DFT results

We ran r2SCAN on Th4N4BrCl3 [I4mm] and found that its calculated band gap is 2.86 eV.
When Sn2ZnTi6 [P-62m] is calculated with HSE06, the calculated band gap is 0.00 eV.
When Sn2Rh [Fm-3m] ((001) plane strained biaxially by +2%) is calculated with HSE06, the calculated band gap is 0.00 eV. Experiment gives unstrained Sn2Rh (C16, I4/mcm) a band gap of 0 eV (a metal, no gap).
When MnFe [Pmmn] is calculated with r²SCAN-L, the calculated band gap is 0.00 eV.
We ran HSE06 on Zn2Hg2Se3Te [Cm] ((001) plane strained biaxially by +2.4%) and found that its calculated band gap is 0.62 eV.
We ran HSE03 on TlZnAs3O6 [R3] and found that its calculated band gap is 3.66 eV.
When ZnAu [P-6m2] (same cell size and shape as AuAl) is calculated with HSE12s, the calculated band gap is 0.00 eV. When unstrained ZnAu (CsCl type, Pm-3m) is measured, the band gap is 0 eV (a metal, no gap).
When In2Na2OSe3 [C2] (same cell size and shape as Na2Ga2OSe3) is calculated with HISS, the calculated band gap is 2.90 eV.
When Cu2NiPt [I-4m2] is calculated with r²SCAN+rVV10, the calculated band gap is 0.00 eV.
When Ru2Mo [P63/mmc] is calculated with LDA, the calculated band gap is 0.00 eV.
When AlGaBAs3 [P3m1] (at a pressure of 10 GPa) is calculated with r²SCAN0, the calculated band gap is 2.12 eV.
When Ba4PI4Br [C2/m] (+1.6% biaxial strain in the (100) plane, other dimensions held) is calculated with HSE06, the calculated band gap is 2.45 eV.
When Cu2AuLa [R3m] is calculated with AM05, the calculated band gap is 0.00 eV.
When NaCsSe [P42/mmc] is calculated with revM11, the calculated band gap is 5.56 eV.
When GaY2 [I4/mcm] is calculated with optB86b-vdW, the calculated band gap is 0.00 eV.
When Pd4NiCoFe2P4 [I-42m] is calculated with PBEsol+DMFT, the calculated band gap is 0.00 eV.
When cotunnite-type PbBr2 [Pnma] is calculated with HSE06, the calculated band gap is 4.05 eV. In the lab, it shows a band gap of 4.23 eV (from exciton spectrum).
When Cs3TeO4F [P-43m] (+1.5% biaxial strain in the (111) plane) is calculated with PBEsol, the calculated band gap is 3.13 eV.
We ran r2SCAN on wolframite-type NbScO4 (uniaxial strain ε = +2% along [001]) and found that its calculated band gap is 3.95 eV. In the lab, NbScO4 (P2/c) shows an optical gap of 4.8 eV (from a fit with excitons, not a Tauc plot, at room temperature, by diffuse reflectance, on a powder).
When Hg2MgSe2Te [Cm] is calculated with r²SCAN0, the calculated band gap is 1.60 eV.
We ran r2SCAN on SnCuAuMg [F-43m] and found that its calculated band gap is 0.00 eV.
When GaZnHf4 [I422] is calculated with HSE06, the calculated band gap is 0.00 eV.
When CoPt8 [I4/mmm] (-0.75% biaxial strain in the (001) plane) is calculated with PBEsol+DMFT, the calculated band gap is 0.00 eV.
When AuRb3I4 [Cmmm] is calculated with PBEsol, the calculated band gap is 2.29 eV.